PBEsol run on TiTaNbRu3 in Pmm2 finished: density of states within about 0.4 eV of the Fermi energy = 0.790 states/eV per atom
PBEsol run on PtPdSnSi in Pmc21, -1% biaxial strain in the (010) plane finished: cell length a = 3.666 Å, b lattice parameter = 6.502 Å, unit-cell edge length c = 5.714 Å, ρ_calc = 10.93 g/cc, mean nearest-neighbour distance = 2.456 Å, shortest Pt nearest-neighbour distance = 2.474 Å
PBEsol run on PbZn4Se3Te2 in R3m finished: ρ_calc = 5.931 g/cc, mean nearest-neighbour distance = 2.551 Å, cell length a = 4.096 Å, unit-cell edge length c = 55.55 Å, Pb-site bond length averaged over the 4 nearest neighbours = 3.097 Å
PBE run on Sc5AlN6 in P31m, on the lattice of AlGa5N6 finished: mean nearest-neighbour distance = 1.911 Å, Sc-site bond length averaged over the 4 nearest neighbours = 1.990 Å
PBE run on KNbO3 in P4mm, +0.8% uniaxial strain along [100] finished: volume per atom = 13.5 A^3/atom [measured: unstrained KNbO3 (P4mm): volume = 12.98 Å³/atom (diffraction)]
PBEsol run on Au2Cu in P63/mmc finished: ΔHf = 0.00 eV per atom
PBEsol+D3(BJ) run on diamond (carbon), +1% biaxial strain in the (001) plane finished: static dielectric constant κ = 5.9 [measured: unstrained C (Fd-3m): static permittivity = 5.7 (roughly)]
rev-vdW-DF2 run on Ca6MgTl in R-3m finished: density of states within about 0.2 eV of the Fermi energy = 0.793 states/eV per atom
PBE run on LiAlSn2O6 in R3 (remark: doubtful: it includes the strain energy of another functional's geometry) finished: ΔHf = -1.97 eV per atom
PBEsol run on WTi4C5 in R-3m, -2.25% biaxial strain in the (0001) plane, other dimensions held finished: mean nearest-neighbour distance = 2.114 Å, shortest W nearest-neighbour distance = 2.133 Å, distance from tungsten to the furthest atom in its first coordination sphere = 2.133 Å
EAM (force field) run on AgCu11Al4 in P-4m2, +1% biaxial strain in the (001) plane (remark: doubtful: it relaxed to a cell whose proportions differ from the given one's by over 8%) finished: volume per atom = 13.7 A^3/atom
PBEsol run on AgBiO2 in R-3m finished: ΔHf = -0.60 eV per atom